{"formula": "Sc4Se3O4", "sg": "Amm2", "xc": "r2SCAN+D3(BJ)-ATM", "formation energy [eV per atom]": -2.9}
{"formula": "TiMo5AlAg", "sg": "Pmm2", "xc": "PET-MAD-S 1.6 (machine-learned potential)", "remark": "without LO-TO splitting", "highest zone-center phonon frequency [cm⁻¹]": 355}
{"formula": "boron monoselenide", "sg": "P63mc", "xc": "r2SCAN+rVV10", "density of states within about 0.2 eV of the Fermi level [states/eV per atom]": 0.335, "mean Fermi velocity [10⁵ m/s]": 6.789, "energy relative to the R-3m structure [meV/atom]": 942.0}
{"formula": "KNaCu2Se2", "sg": "P-3m1", "case": "(0001)-plane biaxial strain: -1%", "xc": "r2SCAN+D4", "calculated smallest direct gap [eV]": 0.535}
{"formula": "KLiMgO2", "sg": "C2/m", "xc": "DD-RSH-CAM", "calculated band gap [eV]": 7.4}
{"formula": "NaScAg2Cl6", "sg": "R3", "case": "(0001)-plane biaxial strain: +0.75%", "xc": "DFT (PBEsol)", "energy relative to the unstrained cell [meV/atom]": 0.349, "mean in-plane stress, positive in tension [GPa]": 0.323}
{"formula": "Li2MgCdAs2", "sg": "P-4m2", "case": "on the lattice of Li2MgCdP2", "xc": "HSE06 hybrid DFT", "calculated smallest direct gap [eV]": 2.000}
{"formula": "MgCdZn4S6", "sg": "Pmm2", "xc": "r2SCAN meta-GGA", "remark": "without LO-TO splitting", "highest zone-center phonon frequency [cm⁻¹]": 408}
{"formula": "Ti2Cr", "sg": "Cmcm", "xc": "HSE12", "remark": "without LO-TO splitting", "highest zone-center phonon frequency [cm⁻¹]": 334}
{"formula": "NaAg3Cl3Br", "sg": "P4/mmm", "xc": "PET-MAD-S 1.6 (machine-learned potential)", "volume [Å³ per atom]": 22}
{"formula": "MgHg2Se2Te", "sg": "Cm", "xc": "DFT (PBEsol)", "remark": "without LO-TO splitting", "highest zone-center phonon frequency [cm⁻¹]": 273}
{"formula": "Ti4Mo3Cu", "sg": "Pmmm", "xc": "r2SCAN meta-GGA", "density of states within about 0.2 eV of the Fermi level [states/eV per atom]": 1.029}
{"formula": "Hf8CuRuRh2", "sg": "I4/mmm", "xc": "SOGGA11", "density of states within about 0.4 eV of the Fermi level [states/eV per atom]": 0.840}
{"formula": "A15 Nb3Si", "xc": "MS-PBEl", "volume [Å³ per atom]": 16, "lab value": "Nb3Si (Pm-3m): volume = 18.79 Å³/atom (diffraction)"}
{"formula": "zinc-blende beryllium selenide", "sg": "F-43m", "xc": "DFT (PBEsol)", "volume [Å³ per atom]": 17}
{"formula": "zinc-blende indium monoantimonide", "sg": "F-43m", "xc": "HSE06 hybrid DFT", "calculated band gap [eV]": 0.3, "lab value": "band gap = 0.17 eV (sphalerite, 300 K, direct)"}